Calculated properties

TaMoN (P4/nmm)
functional: TPSS
computed energy band gap: 0.00 eV

CBrN (Pmmn), under an applied pressure of 4 GPa
functional: rVV10
computed energy band gap: 4.04 eV

Au4Al3 (I4/mmm)
functional: DFT-HSE06
computed energy band gap: 0.00 eV

RbBa2SbO (P4/mmm), at the lattice parameters of KBa2SbO
functional: ωB97X
computed energy band gap: 4.73 eV

Ga4PAsSb2 (Pmm2)
functional: DFT-HSE06
computed energy band gap: 0.71 eV

zinc germanium arsenide (I-42d), at the lattice parameters of ZnGeP2
functional: DFT-HSE06
computed energy band gap: 1.47 eV
observed: unstrained ZnGeAs2 (chalcopyrite, I-42d): band gap 1.15 eV (at Γ)

Mn3Co4Ru2Bi3 (Imm2)
functional: PBEsol+DMFT
computed energy band gap: 0.00 eV

tetragonal barium peroxide (I4/mmm), sheared by +2.4% between the [001] and [110] axes
functional: PBEsol0
computed energy band gap: 4.44 eV

calcium sulfate (Cmcm)
functional: DSH
computed energy band gap: 10.20 eV

Ga2Al3N5 (I4/mmm), under an applied pressure of 4 GPa
functional: DFT-r2SCAN
computed energy band gap: 2.71 eV
observed: Ga2Al3N5 (alloy, P63mc): band gap 5.0 eV (film, 10 K, band-edge photoluminescence peak)

Hf4PdIn (P2/m)
functional: WC
computed energy band gap: 0.00 eV

CuPb2P3 (Imm2)
functional: AM05
computed energy band gap: 0.00 eV

Mg4Pt2GaGe (P-6m2)
functional: DFT-HSE06
computed energy band gap: 0.00 eV

half-Heusler TiCoSb (F-43m)
functional: GW (G0W0 from PBE)
computed energy band gap: 1.44 eV

Li2ClBr (P-4m2), at 2 GPa
functional: vdW-DF3-opt2
computed energy band gap: 5.26 eV

Ta3Cr (Pm-3n)
functional: PBEsol+DMFT
computed energy band gap: 0.00 eV

CdZnGe2Sb4 (I-4), on the lattice of CdZnSn2Sb4
functional: DFT-PBEsol
computed energy band gap: 0.00 eV

wurtzite boron phosphide, under uniaxial strain of +3% in the [11-20] direction, other dimensions fixed
functional: r2SCANh
computed energy band gap: 1.39 eV
observed: unstrained BP (adamantine, F-43m): band gap 2.0 eV (300 K)

Hf2CAs (P63/mmc)
functional: DFT-HSE06
computed energy band gap: 0.00 eV

Zn4SeTe3 (P3m1)
functional: evGW@r2SCAN
computed energy band gap: 2.02 eV

Rb2SeBr4 (I4/mmm), (110) in-plane biaxial strain of +2%, no out-of-plane cell relaxation
functional: DFT-HSE06
computed energy band gap: 2.92 eV

1T-silicon ditelluride (P-3m1)
functional: HSE06+D3(BJ)
computed energy band gap: 0.00 eV

Mg3BN3 (P4/mmm), +1.6% biaxial strain in the (001) plane, other dimensions held
functional: MN12-SX
computed energy band gap: 1.23 eV

TiZrO4 (Pmc21), at the lattice parameters of TiGeO4
functional: GW (G0W0 from r2SCAN)
computed energy band gap: 5.04 eV
observed: unstrained TiZrO4 (alloy, Pbcn): band gap 3.65 eV (diffuse reflectance at room temperature)